Calculated properties

crystal; symmetry; system; functional; remark; result; lab value
PdCo5; Amm2; biaxially strained by -1.5% in the (001) plane; AM05; -; "near-Fermi-level density of states (DOS, window half-width ≈ 0.4 eV) 0.951 states/eV per atom; spin polarisation in the vicinity of the Fermi level -52.68 %; maximum local spin moment 1.685 μ_B"; -
stannite CdCu2GeSe4; -; biaxially strained by -2.4% in the (001) plane; PBEsol+U; doubtful: the gap is so narrow that the bands may be crossed or inverted; calculated energy band gap 0.11 eV; unstrained CdCu2GeSe4 (stannite, I-42m): band gap 1.29 eV (300 K, indirect)
AsS; C2/c; -; r²SCAN+D3(BJ); -; total-energy difference E − E_P21/c 2.88 meV atom⁻¹; -
Ti2ScNaO6; P4/mmm; -; vdW-DF-C09; -; ΔEf -3.11 eV per atom; -
NiCuRu2; Pmmm; -; DFT-PBEsol; -; d_max from Cu to its first coordination shell 2.611 angstrom; -
NaCsTe; P4/nmm; in the unit cell of CsNaSe; GW (G0W0 from PBE); -; calculated energy band gap 3.55 eV; -
α-quartz SiO2; P3221; -; PBE0@PBE; -; calculated energy band gap 8.29 eV; band gap 9.0 eV (quartz, approximate)
AlGaIn2S6; P-6m2; -; DFT-PBEsol; -; "density ρ 4.170 g/cm^3; mean nearest-neighbour distance 2.429 angstrom; unit-cell edge length a 3.949 angstrom; unit cell dimension c 15.29 angstrom; average first-shell bond length around the S site 2.466 angstrom"; -
Co5NaO3F5; Cm; -; DFT-PBE; not the ground state; maximum local spin moment 2.478 μ_B; -
SnInAg2; P3m1; biaxially strained by -1% in the (0001) plane; RPBE; -; calculated energy band gap 0.00 eV; -
BAlN2; P3m1; -; DFT (r2SCAN); doubtful: it includes the strain energy of another functional's geometry; ΔEf -1.07 eV per atom; -
MoCrTaC3; P3m1; biaxially strained by +1% in the (0001) plane; DFT-PBE; -; "near-Fermi-level density of states (DOS, window half-width ≈ 0.2 eV) 0.454 states/eV per atom; spin polarisation in the vicinity of the Fermi level -3.68 %; maximum local spin moment 1.603 μ_B; strain-induced change in total energy 3.061 meV atom⁻¹; average in-plane normal stress (+ tensile, − compressive) 4.934 GPa"; -
NbTaS2Se2; P-6m2; -; DFT (LDA); doubtful: it includes the strain energy of another functional's geometry; ΔEf -1.02 eV per atom; -
NbTaLiNaO6; R3; -; DFT-PBEsol; -; ΔEf -2.68 eV per atom; -
TaSnSe4; P2/m; +1.5% uniaxial strain along [001]; DFT (r2SCAN); doubtful: it includes the strain energy of another functional's geometry; strain-induced change in total energy 2.099 meV atom⁻¹; -
BAl3N4; P-43m; -; DFT (LDA); -; calculated energy band gap 3.28 eV; -
CsCl-type HgMn; -; -; SevenNet-l3i5 (machine-learned potential); "not the ground state; without LO-TO splitting"; highest-frequency Γ mode without LO–TO splitting 80 cm⁻¹; -
cubic ZrO2; -; -; rSCAN; -; calculated Eg^dir 4.329 eV; ZrO2 (monoclinic, P21/c): smallest direct gap 5.3 eV (electron energy loss spectroscopy)
ordered ZnS0.25Se0.75; P3m1; -; DFT (r2SCAN); -; ΔEf -0.87 eV per atom; -
SnMnLa2O6; Fm-3m; at a pressure of 10 GPa; DFT-PBE; -; maximum local spin moment 3.575 μ_B; -
ordered In0.8Al0.2As; R3m; -; DFT (r2SCAN); -; calculated energy band gap 0.42 eV; -
NiAl; P-6m2; -; DFT-PBE; -; "near-Fermi-level density of states (DOS, window half-width ≈ 0.2 eV) 0.395 states/eV per atom; mean Fermi velocity ⟨vF⟩ 6.132 10⁵ m/s; free-carrier plasma energy averaged over all directions 6.081 eV; basal-plane Drude plasma energy ħω_p 4.787 eV; unscreened plasma frequency along c 8.069 eV; orientationally averaged ρλ figure of merit 10.21 10⁻¹⁶ Ω m²"; -
Mn3CdLi2O8; R-3m; biaxially strained by -1.5% in the (11-20) plane; DFT-PBE; -; magnetization M 0.64 Bohr magnetons per atom; -
orthorhombic BaI2; -; -; PET-MAD-S 1.6+D3(BJ) (machine-learned potential); -; mean atomic volume 41.7 Å³/atom; volume 42.18 Å³/atom (diffraction)